Computed values

## A15 V3Sn [Pm-3n], -1% biaxial strain in the (111) plane
DFT-r2SCAN results
remark: doubtful: the average over energy may be far from the value at the Fermi level itself, and can even change the other way
density of electronic states g(E) within roughly 0.2 eV on either side of the Fermi level: 1.397 states/eV per atom

## tetragonal FeRh₄AuGa₂ [P4/mmm], +1.5% isotropic strain within the (001) plane
DFT (LDA) results
density of electronic states g(E) within roughly 0.2 eV on either side of the Fermi level: 0.736 states/eV per atom
DOS spin polarization near E_F: -3.12 %
largest atomic spin magnetic moment: 3.033 μB
magnetocrystalline anisotropy energy E_MCA (positive favors an easy axis): 0.074 meV/atom
MAE density (easy axis if positive): 0.877 MJ/m³
orbital moment of the most magnetic element: 0.069 μB

## Mn3Sn [P63/mmc]
PBEsol+SOC results
density of electronic states g(E) within roughly 0.2 eV on either side of the Fermi level: 1.055 states/eV per atom
largest atomic spin magnetic moment: 1.655 μB
maximum magnitude of the site-projected orbital moment: 0.020 μB
lab value: ordered moment 3 μB (for Mn, by neutron diffraction)

## orthorhombic Hf₂FeIr₃ [Cmmm], uniaxial [001] strain of -0.75%
DFT-r2SCAN results
density of electronic states g(E) within roughly 0.2 eV on either side of the Fermi level: 0.497 states/eV per atom
DOS spin polarization near E_F: -33.63 %
largest atomic spin magnetic moment: 2.711 μB

## Ti3Cu [Pm-3m], +1% biaxial strain in the (110) plane, other dimensions held
DFT (LDA) results
density of electronic states g(E) within roughly 0.2 eV on either side of the Fermi level: 1.687 states/eV per atom
average Fermi velocity: 1.666 10⁵ m/s
energy relative to the unstrained structure: 2.581 meV/atom
mean in-plane stress (negative in compression): 2.694 GPa

## trigonal Fe₂Co₅Ni₃ [P3m1], using the Ru₂Co₅Ni₃ cell parameters
DFT-PBEsol results
density of electronic states g(E) within roughly 0.2 eV on either side of the Fermi level: 1.053 states/eV per atom
DOS spin polarization near E_F: -66.24 %
largest atomic spin magnetic moment: 2.434 μB

## tetragonal BaNiPdP₄ [I4̄m2], uniaxial [100] strain of -1%
MS0 results
density of electronic states g(E) within roughly 0.2 eV on either side of the Fermi level: 0.329 states/eV per atom

## orthorhombic Ru₅Ir [Amm2], using the Fe₅Ir cell parameters
DFT-r2SCAN results
density of electronic states g(E) within roughly 0.2 eV on either side of the Fermi level: 0.503 states/eV per atom

## rhombohedral Bi₂AsS [R3̄m]
DFT-PBEsol results
density of electronic states g(E) within roughly 0.2 eV on either side of the Fermi level: 0.457 states/eV per atom
average Fermi velocity: 8.809 10⁵ m/s

## tetragonal ZrTi₂Si₂ [P4/mbm], uniaxial [001] strain of -3%
DFT-r2SCAN results
density of electronic states g(E) within roughly 0.2 eV on either side of the Fermi level: 0.724 states/eV per atom
energy relative to the unstrained structure: 7.365 meV/atom
uniaxial normal stress (compression negative): -5.011 GPa

## rhombohedral TiInCl₆ [R3̄]
DFT-PBEsol results
density of electronic states g(E) within roughly 0.2 eV on either side of the Fermi level: 0.339 states/eV per atom
Voigt–Reuss–Hill shear modulus: 19.12 GPa
E_Hill: 45.79 GPa
C11: 44.62 GPa
C12: 5.87 GPa
C13: 18.86 GPa

## orthorhombic Ca₂PtZn₂ [Immm]
DFT (LDA) results
density of electronic states g(E) within roughly 0.2 eV on either side of the Fermi level: 0.577 states/eV per atom

## TiMn2 [Fd-3m], spins up-up-down-down
SCAN+rVV10 results
density of electronic states g(E) within roughly 0.2 eV on either side of the Fermi level: 0.750 states/eV per atom
largest atomic spin magnetic moment: 1.718 μB

## tetragonal Ta₅W₄Mo [P4/mmm], under uniaxial strain of +3% in the [110] direction, other dimensions fixed
DFT-r2SCAN results
density of electronic states g(E) within roughly 0.2 eV on either side of the Fermi level: 0.704 states/eV per atom
uniaxial normal stress (compression negative): 9.627 GPa

## trigonal MoW₂S₄Se₂ [P3̄m1]
rMS-RPBEl results
density of electronic states g(E) within roughly 0.2 eV on either side of the Fermi level: 0.402 states/eV per atom

## tetragonal Fe₂AgGa₃ [P4/mmm], using the Fe₂AgAl₃ cell parameters
optPBE-vdW results
density of electronic states g(E) within roughly 0.2 eV on either side of the Fermi level: 0.832 states/eV per atom
DOS spin polarization near E_F: -53.90 %
largest atomic spin magnetic moment: 0.404 μB

## MoSi2-type Cr₂Al, at 4 GPa
HSEsol results
density of electronic states g(E) within roughly 0.2 eV on either side of the Fermi level: 0.457 states/eV per atom
average Fermi velocity: 5.038 10⁵ m/s

## trigonal Y₃PSb₂ [P3̄m1], +1.5% isotropic strain within the (0001) plane
AM05 results
density of electronic states g(E) within roughly 0.2 eV on either side of the Fermi level: 0.173 states/eV per atom
energy relative to the unstrained structure: 4.039 meV/atom
mean in-plane stress (negative in compression): 1.586 GPa

## tetragonal Fe₇Sn [I4/mmm]
MS0 results
density of electronic states g(E) within roughly 0.2 eV on either side of the Fermi level: 0.578 states/eV per atom
DOS spin polarization near E_F: -25.06 %
largest atomic spin magnetic moment: 2.583 μB

## rhombohedral Au₂AgSn [R3m]
HSE12+SOC results
density of electronic states g(E) within roughly 0.2 eV on either side of the Fermi level: 0.245 states/eV per atom

## NiV2Se6 [C2/m]
DFT-r2SCAN results
density of electronic states g(E) within roughly 0.2 eV on either side of the Fermi level: 0.289 states/eV per atom

## monoclinic SnPtTe₄ [C2/m]
SCAN+rVV10 results
density of electronic states g(E) within roughly 0.2 eV on either side of the Fermi level: 0.221 states/eV per atom

## monoclinic C₂CuN₂Se₂ [C2/m], at 2 GPa
r²SCAN+D4 results
remark: doubtful
density of electronic states g(E) within roughly 0.2 eV on either side of the Fermi level: 0.332 states/eV per atom
largest atomic spin magnetic moment: 0.000 μB

## tetragonal MnAl [P4/mmm], uniaxial [110] strain of -1.5%
WC results
density of electronic states g(E) within roughly 0.2 eV on either side of the Fermi level: 0.533 states/eV per atom
average Fermi velocity: 4.770 10⁵ m/s
DOS spin polarization near E_F: -36.77 %
largest atomic spin magnetic moment: 2.193 μB
lab value: unstrained MnAl (τ, P4/mmm): ordered moment 1.94 μB (for Mn)

## VCoGe2 [P4/nmm], -1% biaxial strain in the (001) plane
optB88-vdW results
density of electronic states g(E) within roughly 0.2 eV on either side of the Fermi level: 0.806 states/eV per atom
energy relative to the unstrained structure: 2.367 meV/atom
mean in-plane stress (negative in compression): -2.732 GPa

## cubic CrFe₂Pd [Fm3̄m]
LDA (VWN) results
remark: not the ground state; doubtful
density of electronic states g(E) within roughly 0.2 eV on either side of the Fermi level: 1.877 states/eV per atom
average Fermi velocity: 1.755 10⁵ m/s
DOS spin polarization near E_F: -36.11 %
largest atomic spin magnetic moment: 1.884 μB

## orthorhombic UGe₂ [Cmmm], +4.5% isotropic strain within the (100) plane
PBEsol+SOC results
density of electronic states g(E) within roughly 0.2 eV on either side of the Fermi level: 1.770 states/eV per atom
largest atomic spin magnetic moment: 1.487 μB
maximum magnitude of the site-projected orbital moment: 1.752 μB
lab value: unstrained UGe2 (Cmmm): ordered moment 1.42 μB (for U)

## TiW2NiSi4 [Pm]
DFT-HSE06 results
density of electronic states g(E) within roughly 0.2 eV on either side of the Fermi level: 0.487 states/eV per atom

## trigonal Au₃CoIn₂ [P3m1]
v2-sregTM results
density of electronic states g(E) within roughly 0.2 eV on either side of the Fermi level: 0.393 states/eV per atom
DOS spin polarization near E_F: -8.00 %
largest atomic spin magnetic moment: 1.630 μB

## orthorhombic RhN₂ [Pnnm], under uniaxial strain of +1.6% in the [010] direction, other dimensions fixed
DFT-r2SCAN results
density of electronic states g(E) within roughly 0.2 eV on either side of the Fermi level: 0.522 states/eV per atom
uniaxial normal stress (compression negative): 9.522 GPa

## orthorhombic NiPtCuAl₃ [Pmm2]
DFT (LDA) results
density of electronic states g(E) within roughly 0.2 eV on either side of the Fermi level: 0.431 states/eV per atom

## hexagonal Cd₄IrAuIn₂ [P6̄m2]
DFT (LDA) results
density of electronic states g(E) within roughly 0.2 eV on either side of the Fermi level: 0.250 states/eV per atom